DFT results

TiNbMn₄ in F-43m, #216 by SCAN (remark: doubtful: it includes the strain energy of another functional's geometry) => formation energy -0.06 eV per atom
Pd₅Al₇ in I4mm, #107 by hybrid DFT (HSE06) => computed band gap 0.00 eV
NaLi5Br2I4 in Cmmm by DFT (r2SCAN) => density 3.815 g/cm³, mean distance to the nearest neighbour 2.829 Å, lattice constant a 5.920 Å, lattice constant b 18.05 Å, lattice constant c 5.907 Å, mean distance from Na to its 6 nearest neighbours 2.996 Å
Ca₃PBr₃ in Pm-3m, #221, -0.5% uniaxial strain along [001] by DFT-LDA (remark: without LO-TO splitting) => highest zone-center phonon frequency 247 cm⁻¹
BaZn₂Ni in R3m, #160 by OFR2 => density of states within about 0.2 eV of the Fermi level 0.644 states/eV per atom, mean Fermi velocity 4.556 10⁵ m/s
HfTi2Au in P4/mmm by PET-OMat-S (machine-learned potential) => shear modulus (Hill average) 44.91 GPa, Young's modulus (Hill average) 119.4 GPa, elastic constant C11 190.4 GPa, elastic constant C12 69.65 GPa, elastic constant C13 108.5 GPa, elastic constant C33 115.5 GPa
SrPt2In2 in I4/mmm by PET-OMat-S (machine-learned potential) => elastic constant C44 21.77 GPa, Poisson's ratio (Hill average) 0.388, longitudinal speed of sound in a polycrystal 3.233 km/s, transverse speed of sound in a polycrystal 1.384 km/s, elastic Debye temperature 161.9 K
YZn2Al in R-3m, on the lattice of YPd2Al by DFT (r2SCAN) => resistivity times mean free path, ρλ (in the basal plane) 15.72 10⁻¹⁶ Ω m², resistivity times mean free path, ρλ (along c) 10.27 10⁻¹⁶ Ω m²
Ga₂AlAsTe₃ in Cm, #8 by PET-OMAD-S (machine-learned potential) => bulk modulus 38 GPa
BeS (beryllium monosulfide) in P4₂/mnm, #136 by r2SCAN+rVV10 => formation energy -1.23 eV per atom [measured: BeS (sphalerite, F-43m): formation enthalpy = -56.1 kcal/mol, or -1.22 eV/atom (powder)]
Ti₂CoPb in F-43m, #216 by DFT-LDA => volume 15.5 Å³ per atom
MgZn4S3Se2 in R3m, +3.6% uniaxial strain along [1-100] by DFT (PBEsol) => lattice constant c 47.60 Å, density 4.188 g/cm³, mean distance to the nearest neighbour 2.374 Å, shortest distance from Mg to its first shell of neighbours 2.421 Å, longest distance from Mg to its first shell of neighbours 2.454 Å, mean transverse strain -1.061 %
Ti5WCu2 in I4/mmm by rev-vdW-DF2 => volume 15.2 Å³ per atom
TiTa3Nb2N6 in R32 by optB86b-vdW => volume 10.4 Å³ per atom
FeNi₂Ge in Fm-3m, #225 by DFT (r2SCAN) => lowest optical phonon at the zone centre (negative if imaginary) 148.2 cm⁻¹
Ti2Se in P63/mmc by r2SCAN+SOC => volume 17.5 Å³ per atom [measured: Ti2Se (Pnnm): volume = 16.46 Å³/atom (diffraction)]
MgZrPdCu in F-43m by DFT (PBEsol) => resistivity at 300 K 34.1 μΩ cm
Na8SF6 in R-3, on the lattice of Ag8SF6 by hybrid DFT (HSE06) => computed smallest direct gap 3.981 eV
Cd₂ZnTe₃ in P3m1, #156, +1% biaxial strain in the (0001) plane, other dimensions held by DFT (PBEsol) => computed band gap 0.63 eV
VFeF₆ in R-3, #148 by DFT (PBEsol) => lowest optical phonon at the zone centre (negative if imaginary) 46.51 cm⁻¹
Tl₂HSCl in P4mm, #99 by hybrid DFT (HSE06) => lowest optical phonon at the zone centre (negative if imaginary) -113.6 cm⁻¹
LaCa in R-3m by HSE03 => density of states within about 0.2 eV of the Fermi level 1.574 states/eV per atom, mean Fermi velocity 2.706 10⁵ m/s
SrLiAs in P6₃/mmc, #194 by optB88-vdW => bulk modulus 41 GPa
Ir₃Li in P4/mmm, #123, on the lattice of Ir3Zn by hybrid DFT (HSE06) => computed band gap 0.00 eV